Computed values

Sc$_{3}$AlO$_{6}$ [Cm] by PBEsol → volume 12.0 Å3/atom
diindium pentatelluride (In$_{2}$Te$_{5}$) [I4/m], uniaxial [001] strain of +0.75% by CHGNet 0.3.0 (machine-learned potential) → volume 37.0 Å3/atom; vs experiment: unstrained In2Te5 (C2/c): volume = 35.19 Å³/atom (diffraction)
Ge$_{3}$Si [P3m1] by PBE → volume 22.9 Å3/atom
barium titanate (BaTiO$_{3}$) [P6$_{3}$/mmc] by SevenNet-l3i5 (machine-learned potential) → volume 15.3 Å3/atom; vs experiment: BaTiO3 (R3m): volume = 12.84 Å³/atom (diffraction)
ilmenite-type zinc metastannate [R$\bar{3}$], (0001) biaxial strain, ε = +3% by PET-OMat-S (machine-learned potential) → volume 12.3 Å3/atom
boron phosphide (BP) [P$\bar{6}$m2], WC-type before relaxation by r2SCAN+rVV10 → volume 10.3 Å3/atom; vs experiment: BP (F-43m): volume = 11.77 Å³/atom (diffraction)
CrNiTe$_{2}$ [P$\bar{3}$m1] by PBEsol → volume 18.9 Å3/atom
TiV$_{3}$O$_{6}$ [R3], (0001) biaxial strain, ε = -0.5% by PBEsol → volume 9.6 Å3/atom
WP2 [Cmc21] by r2SCAN → volume 14.8 Å3/atom; vs experiment: volume = 14.64 Å³/atom (diffraction)
rhombohedral aluminum carbide [R$\bar{3}$m] by PBE → volume 11.7 Å3/atom; vs experiment: volume = 11.42 Å³/atom (diffraction)
MgMo$_{4}$Al [C2/m], (001) biaxial strain, ε = -1.2% by PET-OMat-S (machine-learned potential) → volume 16.0 Å3/atom
Fe2SnSi [P-6m2], at 3 GPa by CHGNet 0.3.0 (machine-learned potential) → volume 14.7 Å3/atom